formula	space group	case	method	remark	result	expt.
orthorhombic Fe₅Ag₂Pt₂Ni	Pmm2, orthorhombic	-	PBEsol	-	DOS within ~0.4 eV of E_F 0.774 states/eV per atom; spin polarization near the Fermi level -54.56 %; max. atomic spin moment m_s 2.864 Bohr magnetons	-
orthorhombic GaAl₂PSb₂	Imm2, orthorhombic	-	PBEsol	-	cell volume per atom 26 Å³/atom	-
monoclinic Hf₈Zr₂C₇N	Cc, monoclinic	dopants far apart	HSE06	doubtful: it includes the strain energy of another functional's geometry	energy of the pair relative to the two isolated defects 0.011 eV	-
monoclinic In₆AlP₃As₄	Cm, monoclinic	neutral phosphorus vacancy defect (VP) (site 2 of 3), 42-atom simulation cell, with respect to the elemental phases	MACE-MPA-0 (machine-learned potential)	-	energy of formation 0.3 eV	-
trigonal TiSnTaSe₆	P3m1, trigonal	substitutional phosphorus on the selenium site (PSe) (site 6 of 6), substitution level 1/24	PET-MAD-S 1.6 (machine-learned potential)	doubtful: it includes the strain energy of another functional's geometry	energy of substitution 0.9 eV	-
RbMg4Sb3	P4/mmm	neutral Rb interstitial, 32-atom cell	HSE06	-	calculated widest band gap in the vicinity of the Fermi level 1.447 eV; calculated highest occupied to lowest unoccupied eigenvalue gap 0.000 eV	-
rhombohedral ordered Cd₀.₅Zn₀.₅Se	R3m, rhombohedral	(112̄0) facet, 10.3 Å thick	PBEsol	-	VBM depth below vacuum 5.7 eV	-
Y2Ni4AlSi3	P-4m2	neutral Si vacancy (4-fold site), 30-atom cell	r2SCAN	-	DOS within ~0.4 eV of E_F 0.640 states/eV per atom	-
cubic PtAg₃	Pm3̄m, cubic	substitutional indium on the silver site (InAg), substitution level 1/24	r2SCAN+SOC	-	DOS within ~0.4 eV of E_F 0.257 states/eV per atom	-
In8Sn3	C2/m	(100) surface, 5.1 Å film	GAM	doubtful: it includes the strain energy of another functional's geometry	surface energy σ 0.4 J m-2	-
hexagonal Ti₅Ge₃N	P6₃/mcm, hexagonal	neutral oxygen interstitial (Oᵢ), supercell size: 36 atoms	HSE06	-	DOS within ~0.4 eV of E_F 0.358 states/eV per atom	-
tetragonal Cs₂PtF₄BrCl	I4mm, tetragonal	-	r2SCAN	-	CBM effective mass 0.61 m_0	-
tetragonal Hf₂Zr₂NbN₅	I4mm, tetragonal	-	r2SCAN+D3(BJ)	-	DOS within ~0.4 eV of E_F 0.293 states/eV per atom	-
Zr5AgSn3	P63/mcm	Ga substituting for Sn, 8.33% Ga	PBEsol	-	DOS within ~0.4 eV of E_F 0.716 states/eV per atom	-
rhombohedral AgAlSe₂	R3̄m, rhombohedral	-	TM	-	cell volume per atom 23 Å³/atom	AgAlSe2 (I-42d): volume 23.83 Å³/atom (diffraction)
BaCdOS	-	(11-20) film, about 8 Å thick (on the ordered crystal's own axes), with Ca for the outermost Ba	HISS+SOC	-	electron affinity χ 2.6 eV	-
Sn6Ge5Si	P3m1	neutral Ge vacancy (site 1 of 5), 36-atom cell, from the pure elements	HSE06	doubtful: it includes the strain energy of another functional's geometry	energy of formation 0.9 eV	-
PdPtNi2Si4	Pm	-	SevenNet-0 (machine-learned potential)	-	polycrystalline transverse sound velocity 2.139 km s⁻¹; elastic Debye temperature θ_D 300.3 K	-
hexagonal Au₂Ag₇	P6̄2m, hexagonal	-	PBEsol	-	cell volume per atom 17 Å³/atom	-
AlBiS2	P2/c	(110) surface, 9.6 Å film	HSE06	-	calculated E_g (direct) 1.336 eV	-
MnP-type ZrTe	Pnma, orthorhombic	(110) facet, 6.7 Å thick	v2-sregTM	doubtful: the cells may differ in a second way, such as a distortion that only some of them made, so their differences needn't come from the stated change	DOS within ~0.2 eV of E_F 0.680 states/eV per atom	-
monoclinic La₂AgGa₂	C2/m, monoclinic	neutral antisite lanthanum on the silver sublattice (LaAg), 30-atom simulation cell, with respect to the elemental phases	SevenNet-0 (machine-learned potential)	-	energy of formation 0.8 eV	-
tetragonal ScRhAu₂	I4/mmm, tetragonal	-	HSE06	-	DOS within ~0.2 eV of E_F 0.242 states/eV per atom; average Fermi velocity 5.788 10⁵ m/s	-
BaCrP2O7	P-1	Ga substituting for Cr, 1 in 4	HSE06	-	calculated widest band gap in the vicinity of the Fermi level 1.856 eV; max. atomic spin moment m_s 3.350 Bohr magnetons	-